Simulation summary

DFT-PBE gives a (100)-oriented tetragonal Sr2ZrTiO6 surface in I4/m (film thickness 5.6 Å) a calculated smallest direct gap of 3.625 eV.

DFT-PBEsol predicts that trigonal SrCd2PSb in P3m1 has a density of states within about 0.2 eV of the Fermi level of 0.034 states/eV per atom, a shear modulus (Hill average) of 25.14 GPa, a Young's modulus (Hill average) of 64.63 GPa, an elastic constant C11 of 92.69 GPa, an elastic constant C12 of 36.19 GPa and an elastic constant C13 of 29.64 GPa.

MACE-MPA-0 (machine-learned potential) predicts that a (10-10)-oriented rhombohedral Hf2CO surface in R-3m (film thickness 5.6 Å) has a surface energy of 2.4 J/m².

DFT-PBEsol predicts that Ge-site Ga in tetragonal CaPd2Ge2 in I4/mmm (dopant: Ga, 25%) has a density of states within about 0.4 eV of the Fermi level of 0.519 states/eV per atom.

DFT-PBEsol gives a two-dimensional (2D) nanosheet of CdNi3O4 a net moment of 0.4 μB per atom.

Measurements on BN (F-43m) find a volume of 5.91 Å³/atom (diffraction). DFT-PBE gives c-BN a volume of 6 Å³ per atom.

DFT-PBEsol predicts that neutral antisite In on the Mg sublattice in rhombohedral Mg2In3AlO8 in R-3m (supercell of 28 atoms) has a mean outward shift of the defect site's first shell of neighbours of 0.073 Å and a largest shift of a host atom of 0.081 Å.

DFT (LDA) gives a (11-20)-oriented rhombohedral NaNbO3 surface in R3c (film thickness 5.4 Å) a mean distance to the nearest neighbour of 1.951 Å, a distance between the film's outermost nuclei of 4.119 Å and a shortest distance between two atoms of 1.778 Å.